DFT results

MS1 run on IrNbTaTi in F4̄3m, cubic finished: mean atomic volume = 16.0 Å³/atom
DFT (r2SCAN) run on GaPV₂O₈ in C2/m, monoclinic finished: mean atomic volume = 10.9 Å³/atom
hybrid DFT (HSE06) run on NaGaSe2 in I-42d finished: mean atomic volume = 26.7 Å³/atom
r2SCAN+SOC run on ScInTe2 in C2/m finished: mean atomic volume = 30.9 Å³/atom
DFT (PBEsol) run on vanadium sesquioxide (V₂O₃) in Immm, orthorhombic finished: mean atomic volume = 9.6 Å³/atom [lab value: V2O3 (R-3c): volume = 9.91 Å³/atom (diffraction)]
rev-vdW-DF2 run on AlB3N4 in Pm, -1% uniaxial strain along [001] finished: mean atomic volume = 7.6 Å³/atom
DFT (r2SCAN) run on Pd3PtAg2S6 in P-3m1, at 16 GPa finished: mean atomic volume = 15.9 Å³/atom
rVV10 run on LaHBr₂ in P6₃/mmc, hexagonal finished: mean atomic volume = 25.6 Å³/atom
DFT (r2SCAN) run on AlNaCs₂H₆ in Fm3̄m, cubic finished: mean atomic volume = 15.9 Å³/atom
r2SCAN+D3(BJ)-ATM run on orthorhombic LaYO3 in Pnma, at 6 GPa finished: mean atomic volume = 14.6 Å³/atom
DFT (r2SCAN) run on TlK₂RbBr₄ in P2/m, monoclinic finished: mean atomic volume = 37.7 Å³/atom
PET-OMat-S+D3(BJ) (machine-learned potential) run on Al₃PAsSb in Cm, monoclinic finished: mean atomic volume = 23.9 Å³/atom
Stillinger-Weber (force field) run on HgZnTe2 in P3m1 finished: mean atomic volume = 30.9 Å³/atom
DFT (r2SCAN) run on CdLi₂I₄ in P4̄2m, tetragonal finished: mean atomic volume = 37.2 Å³/atom
DFT (r2SCAN) run on GaIn₃N₃Sb in Pmm2, orthorhombic finished: mean atomic volume = 17.8 Å³/atom
r2SCAN+D3(BJ) run on V₅Ta in C2/m, monoclinic finished: mean atomic volume = 13.8 Å³/atom
DFT (r2SCAN) run on MgHg3SeTe3 in Cm finished: mean atomic volume = 33.5 Å³/atom
SevenNet-0 (machine-learned potential) run on Cs3AgTe in P63/m, -1.5% uniaxial strain along [0001] finished: mean atomic volume = 50.0 Å³/atom
r2SCAN+D3(BJ)-ATM run on In₂Si in I4/mcm, tetragonal finished: mean atomic volume = 22.4 Å³/atom
DFT (r2SCAN) run on RhIr₃Mo₄ in I4/mmm, tetragonal finished: mean atomic volume = 14.7 Å³/atom
DFT (r2SCAN) run on Sn₂Cu₂Ag in P6̄m2, hexagonal finished: mean atomic volume = 19.4 Å³/atom
N12 run on CuPt₇ in Fm3̄m, cubic finished: mean atomic volume = 14.7 Å³/atom [lab value: volume = 14.77 Å³/atom (diffraction)]
DFT (PBEsol) run on MoV₂TaO₆ in R3, rhombohedral (remark: doubtful: it relaxed to a cell whose proportions differ from the given one's by over 8%) finished: mean atomic volume = 10.4 Å³/atom
rVV10 run on AgAuS2 in C2/m finished: mean atomic volume = 21.3 Å³/atom
hybrid DFT (HSE06) run on AgY₂Ge in Amm2, orthorhombic finished: mean atomic volume = 24.3 Å³/atom
GFN1-xTB (tight binding) run on AlGa₄P₄As in Imm2, orthorhombic, -0.8% biaxial strain in the (010) plane finished: mean atomic volume = 22.2 Å³/atom
DFT (r2SCAN) run on LaCaCsBr₆ in P312, trigonal finished: mean atomic volume = 44.1 Å³/atom
DFT-LDA run on Be₂SSe in I4̄2d, tetragonal finished: mean atomic volume = 15.0 Å³/atom
MACE-MPA-0 (machine-learned potential) run on NbHfSrBaO₆ in F4̄3m, cubic finished: mean atomic volume = 14.3 Å³/atom
TM run on AlB₄P₅ in R3m, rhombohedral finished: mean atomic volume = 12.9 Å³/atom
optB88-vdW run on cotunnite-type calcium fluoride finished: mean atomic volume = 12.6 Å³/atom [lab value: CaF2 (Fm-3m): volume = 13.59 Å³/atom (298 K, diffraction)]
DFT (PBEsol) run on strontium diazenide (SrN₂) in I4/mmm, tetragonal finished: mean atomic volume = 14.8 Å³/atom